DFT results

| Formula | Symmetry | Case | Method | Average volume per atom [Å3/atom] | experiment |
|---|---|---|---|---|---|
| Hf<sub>4</sub>InGeN<sub>2</sub> | No. 187 | - | DFT (PBEsol) | 15.7 | - |
| ordered CuGa<sub>0.5</sub>In<sub>1.5</sub> | No. 115 | - | r2SCAN meta-GGA | 19.7 | - |
| ordered In<sub>0.5</sub>Ga<sub>0.5</sub>As<sub>0.25</sub>Sb<sub>0.75</sub> | No. 25 | under biaxial strain of +2% in the (100) plane | rev-vdW-DF2 | 32.4 | - |
| K3F2Cl | P-3m1 | - | PET-MAD-S 1.6 (machine-learned potential) | 22.4 | - |
| Hf<sub>2</sub>WAg | No. 123 | - | HSE06 hybrid DFT | 19.3 | - |
| strontium peroxide | No. 15 | under biaxial strain of -0.75% in the (001) plane | PET-OMat-S (machine-learned potential) | 15.5 | unstrained SrO2 (I4/mmm): volume = 13.76 Å³/atom (diffraction) |
| TlGeSbCl<sub>6</sub> | No. 149 | - | DFT (PBEsol) | 31.1 | - |
| MgHg2Cl6 | C2/m | - | DFT-LDA | 23.2 | - |
| Pb<sub>4</sub>SnTe<sub>5</sub> | No. 71 | - | PET-OMAD-S (machine-learned potential) | 33.0 | - |
| Mg<sub>2</sub>AuAg | No. 123 | - | PET-OMAD-S (machine-learned potential) | 17.4 | - |
| Lu3As2S | P-3m1 | - | r2SCAN meta-GGA | 21.7 | - |
| Te2AsPSe | C2/m | - | SCAN+rVV10 | 25.5 | - |